Calculated properties

## cubic Zn3PbSe4 [Pm-3m]
DFT-r2SCAN results
enthalpy of formation: -0.42 eV atom⁻¹

## orthorhombic Nb6Mo5Al (001) [Immm], 13.6 Å thick film
DFT-r2SCAN results
average DOS within approximately ±0.2 eV of the Fermi level: 0.784 states/eV per atom

## trigonal SrH2S2 [P-3m1], ultrathin sheet, layer count 1
HSE06+D3 results
calculated band gap Eg: 4.93 eV

## tetragonal ordered Pd5Zn0.75Cd0.25 [I4/mmm]
DFT-PBEsol results
enthalpy of formation: -0.17 eV atom⁻¹

## hexagonal Nb2FeGa3 [P63/mmc]
PET-OMat-S (machine-learned potential) results
remark: without LO-TO splitting
ω_max(Γ): 348 1/cm

## monoclinic Ga5Al3As4Sb4 [Cm], substitutional Bi on the Sb site (BiSb) (site 1 of 4), substitution level 1/8
DFT-r2SCAN results
unit-cell parameter a: 27.45 Å
lattice constant b: 4.190 Å
lattice parameter c: 7.262 Å
mean dopant-site bond length (CN = 4): 2.667 Å
relative variation of the volume per atom: 0.644 %

## hexagonal Mg6AuBi2 (10-10) [P-62m], 13.2 Å thick film
DFT-HSE06 results
average DOS within approximately ±0.2 eV of the Fermi level: 0.114 states/eV per atom

## trigonal SbTeBr [P3m1], ultrathin sheet, layer count 1
HSE06+D3(BJ) results
remark: doubtful
ionisation energy: 6.71 eV

## hexagonal LaHfGe3 (11-20) [P63/mmc], 6.4 Å thick film
DFT-PBEsol results
average DOS within approximately ±0.2 eV of the Fermi level: 0.547 states/eV per atom

## monoclinic MgMnF4 (010) [C2/c], 10.8 Å thick film
DFT-PBEsol results
conduction band minimum below the vacuum level: 3.14 eV

## YB [Cmcm], (100) surface, 5.3 Å film
HISS results
calculated band gap Eg: 0.00 eV

## rhombohedral K3TaSeTe3 [R3m], substitutional Bi on the Te site (BiTe), substitution level 1/12
DFT-r2SCAN results
substitution energy: 2.43 eV

## SiN2 [Pa-3]
DFT-PBEsol results
unit-cell parameter a: 4.441 Å
experimental value: a = 4.437 Å

## tetragonal TaZn2Ga4 [I4/mmm], substitutional Sn on the Ga site (SnGa), substitution level 1/16
DFT-r2SCAN results
average DOS within approximately ±0.4 eV of the Fermi level: 0.360 states/eV per atom

## rhombohedral chromium silicon telluride [R-3]
SCAN results
largest single-site spin moment (m_max): 3.297 μB
experimental value: ordered moment = 2.86 μB (layered rhombohedral, single crystal, for Cr, 2 K, dc magnetization)

## BaHOBr [Pnma], (010) surface, 10.8 Å film
HLE17 results
calculated minimum direct band gap: 5.496 eV